{"compound": "beta-TiCl₃", "system": "double counting: following, kelvin: 600", "method": "PBEsol+DMFT at 600 K, paramagnetic", "band gap of the paramagnetic state from DMFT [eV]": 0.0, "DMFT mass renormalization": 1.4, "Sommerfeld parameter γ per f.u. in dynamical mean-field theory (DMFT) [mJ/(mol K²)]": 13.2, "maximum persistent local moment μ_loc (one Cartesian component, paramagnetic DMFT) [μ_B]": 0.4, "highest DMFT-calculated instantaneous local moment along the quantization axis [μ_B]": 1.37}
{"compound": "Ca₄Ru₈B₇", "space_group": "Pm, No. 6", "method": "r2SCAN", "heat of formation [eV per atom]": -0.30}
{"compound": "Rb2NiVCl6", "space_group": "Fm-3m", "method": "r²SCAN+U", "calculated energy gap [eV]": 1.12}
{"compound": "NaSbTe₂", "space_group": "C2/c, No. 15", "method": "HSE06", "calculated energy gap [eV]": 0.72, "measured": "NaSbTe2 (alloy, Fm-3m): band gap 0.47 eV"}
{"compound": "MnTiI₄", "space_group": "R3̄m, No. 166", "method": "r²SCAN+U+rVV10", "heat of formation [eV per atom]": -0.93}
{"compound": "NiTiS₂", "space_group": "P3̄m1, No. 164", "method": "r2SCAN", "net spin moment [μB/atom]": 0.04}
{"compound": "K₄Co₃FeO₈", "space_group": "P1, No. 1", "method": "r²SCAN+U", "volume [Å³/atom]": 15.4}
{"compound": "Lu₂Co₃Si₅", "space_group": "C2/c, No. 15", "method": "r2SCAN", "remark": "the magnetic order is undecided", "maximum local magnetic moment [μ_B]": 0.56, "J_s [T]": 0.00, "absolute spin polarisation at the Fermi level [%]": 0.0, "energy gain of the FM state over the most stable alternative spin configuration [meV per magnetic atom]": -4}
{"compound": "CrCl", "space_group": "Cmcm, No. 63", "method": "r²SCAN+U", "maximum local magnetic moment [μ_B]": 3.96, "J_s [T]": 0.00, "energy gain of the FM state over the most stable alternative spin configuration [meV per magnetic atom]": -84.9}
{"compound": "Li₃CuO₂", "space_group": "P4₂/mnm, No. 136", "method": "r2SCAN", "volume [Å³/atom]": 10.6}
{"compound": "CaPtSn", "space_group": "Pnma", "method": "PBE", "volume [Å³/atom]": 22.9}
{"compound": "MgMn₃Fe₈O₁₆", "space_group": "R3m, No. 160", "method": "r²SCAN+U", "maximum local magnetic moment [μ_B]": 3.97, "J_s [T]": 0.57, "energy gain of the FM state over the most stable alternative spin configuration [meV per magnetic atom]": -186}
{"compound": "Cs₂NaCuCl₄", "space_group": "Fddd, No. 70", "method": "PBE", "mass density [g/cm^3]": 3.03, "E_coh [eV per atom]": 2.99}
{"compound": "Cs2CrO4", "space_group": "P-3m1", "method": "r2SCAN", "heat of formation [eV per atom]": -2.13, "measured": "Cs2CrO4 (Pnma): formation enthalpy -341.57 kcal/mol, or -2.116 eV/atom (298 K)"}
{"compound": "ScMn₆Ga₂Ge₄", "space_group": "P6/mmm, No. 191", "method": "r2SCAN", "mass density [g/cm^3]": 7.14, "energy relative to the most stable decomposition products [meV/atom]": 61, "E_coh [eV per atom]": 3.68, "DOS at E_F [per eV per atom]": 0.45}
{"compound": "Lu₂CoGaO₆", "space_group": "P31m, No. 157", "method": "r²SCAN+U", "remark": "the magnetic order is undecided", "net spin moment [μB/atom]": 0.20}